delafossite LuAgO2 (R-3m): calculated and measured properties

### Lattice constant c
| source | value | notes |
|---|---|---|
| HSE06 | 18.66 Å | calculated |
| PBEsol | 18.5 Å | calculated |
| r²SCAN | 18.71 Å | calculated |
| expt. | 18.588 Å | powder XRD |

### Lattice constant a
| source | value | notes |
|---|---|---|
| PBEsol | 3.397 Å | calculated |
| r²SCAN | 3.41 Å | calculated |
| HSE06 | 3.427 Å | calculated |
| expt. | 3.409 Å | powder XRD |